Computed values

According to r²SCAN, Be2Ir4GaAl (R-3m) has a calculated bandgap energy of 0.00 eV.
According to r²SCAN, cubic perovskite TaAgO$_3$ has a hole effective mass (harmonic mean over directions) of 1.605 m₀.
According to GGA-PBEsol, InBP$_2$ (P3m1, No. 156) has a lowest Γ-point phonon frequency excluding acoustic modes (imaginary reported as negative) of 69.33 1/cm.
At the GGA-PBE level, Al$_3$LuO$_6$ (R3, No. 146) (on the lattice of GaAl3O6) (remark: without LO-TO splitting) shows a highest Γ-point phonon frequency of 800 1/cm.
At the DFT-LDA level, CuNiTi$_2$ (P2$_1$/m, No. 11) shows a volumetric mass density of 6.964 g/cm^3, an average nearest-neighbor distance of 2.473 Å, a cell parameter a of 6.038 Å, a lattice parameter b of 3.017 Å, a lattice parameter c of 6.451 Å and a ∠(a, c) of the conventional cell of 117.8 °.
At the GGA-PBEsol level, VPbO$_3$ (P4mm, No. 99) shows a lowest Γ-point phonon frequency excluding acoustic modes (imaginary reported as negative) of 126.2 1/cm.
At the DFT-LDA level, wurtzite CdSe (P63mc) (+2.25% shear strain between [11-20] and [1-100]) shows an average nearest-neighbor distance of 2.594 Å, a shortest Cd–neighbor distance in the first coordination shell of 2.594 Å and a first-shell Cd bond distance (max.) of 2.601 Å.
According to MACE-MPA-0 (machine-learned potential), Na$_2$ClI (R$\bar{3}$m, No. 166) has a formation enthalpy of -1.63 eV per atom.
At the DFT-LDA level, GaB2Al3P6 (P31m) shows a hole effective mass (harmonic mean over directions) of 0.398 m₀.
At the WC level, Hg$_2$STe (P4/mmm, No. 123) shows a density of states within about 0.2 eV of the Fermi energy of 0.515 states/eV per atom and an avg. Fermi velocity v$_F$ of 6.344 10⁵ m/s.
At the GW (G0W0 from PBE) level, AlGa$_5$N$_6$ (P3m1, No. 156) shows a calculated bandgap energy of 3.42 eV.
As measured, TaN (P6/mmm) has a volume of 11.31 Å³/atom (diffraction). At the r²SCAN level, δ-TaN (Fm-3m) shows a volume per atom of 10.6 Å³ per atom.
According to EAM (force field), Ni3Al4 (C2/m) (-1.2% biaxial strain in the (100) plane) has a volume per atom of 13.7 Å³ per atom.
According to PBE+D3(BJ), Li4AgCl5 (R-3m) (remark: doubtful: it includes the strain energy of another functional's geometry) has a formation enthalpy of -1.67 eV per atom.
According to GGA-PBE, Ni$_2$Pd (Immm, No. 71) has a density of states within about 0.2 eV of the Fermi energy of 1.592 states/eV per atom, an avg. Fermi velocity v$_F$ of 2.489 10⁵ m/s, a degree of spin polarisation around E$_F$ of -82.26 % and a maximum site-projected spin moment of 0.744 Bohr magnetons.
According to PBE+U, FeHgCaF$_6$ (P$\bar{3}$1c, No. 163) has a magnetic moment per atom of 0.00 μB per atom.
At the r²SCAN level, Ba$_2$H$_3$NO$_6$ (P$\bar{6}$2m, No. 189) (on the lattice of Sr2H3NO6) shows an average nearest-neighbor distance of 1.336 Å and an avg. NN distance at the Ba site (15 neighbors) of 2.805 Å.
According to rVV10, PbBi2S2Te2 (R-3m) has an elastic constant C$_{33}$ of 45.35 GPa, an elastic constant C$_{44}$ of 22.61 GPa and a VRH Poisson's ratio of 0.264.
At the GGA-PBEsol level, PtHfSe$_2$Te$_2$ (P2/m, No. 10) (remark: doubtful) shows a density of states within about 0.2 eV of the Fermi energy of 0.310 states/eV per atom.
According to PBE0@PBE, Ga$_5$YN$_6$ (P$\bar{3}$m1, No. 164) has a calculated bandgap energy of 2.44 eV.
Measurements on SnO (P4/nmm) find a band gap of 0.7 eV. At the rVV10 level, SnO (F-43m) shows a calculated bandgap energy of 0.00 eV.
At the GGA-PBEsol level, Zr$_3$Si$_3$N$_8$ (R3, No. 146) (-4.5% biaxial strain in the (0001) plane) shows a volume per atom of 10.9 Å³ per atom.
Experimentally, MgTe (P63mc) has a band gap of 3.49 eV (β, wurtzite, direct). At the vdW-DF-cx level, wurtzite MgTe shows a calculated bandgap energy of 2.53 eV.
When TiHfO4 (orthorhombic, Pbcn) is measured, the optical gap is 3.42 eV (nanostructure, nanocrystalline sputtered film, allowed indirect transition, optical transmission). According to GW (G0W0 from PBE), TiHfO$_4$ (Pc, No. 7) has a calculated bandgap energy of 4.77 eV.